Computed values

Task: estimate the LDA+SOC result for WP2 (I4/mmm, #139) (at the lattice parameters of WAs2).
Answer: density of states within about 0.2 eV of the Fermi level 0.618 states/eV per atom and mean Fermi velocity 4.945 10⁵ m/s

Q: What does SevenNet-l3i5 (machine-learned potential) give for NbHfSr2O6 (P4/mmm, #123) (remark: without LO-TO splitting)?
A: The top optical phonon is 703 cm⁻¹.

Q: What does SevenNet-l3i5 (machine-learned potential) give for Cr2TiGe6 (C222, #21)?
A: The volume is 14.8 Å³ per atom.

Task: estimate the GW (G0W0 from PBE) result for ScLaO3 (P3m1, #156).
Answer: computed band gap 5.35 eV
When ScLaO3 (Pnma) is measured, the band gap is 6.0 eV (onset of optical conductivity).

Task: estimate the LAK result for ZnMgTe2 (P3m1, #156) (ε_biax = +4.5% in the (11-20) plane).
Answer: energy relative to the unstrained cell 30.94 meV/atom and mean in-plane stress, positive in tension 3.270 GPa

Q: What does LDA give for a sheet of GeSe?
A: The electron affinity is 3.66 eV.

Q: What does r2SCAN give for a sheet of NbSe2 (strained +0.75% along both in-plane axes)?
A: The density of states within about 0.2 eV of the Fermi level is 0.916 states/eV per atom, the energy relative to the unstrained cell is 1.464 meV/atom and the mean in-plane stress, positive in tension is 0.940 N/m.

Q: What does SevenNet-0+D3(BJ) (machine-learned potential) give for Cd2ZnS3 (Imm2)?
A: The energy of formation is -0.73 eV per atom.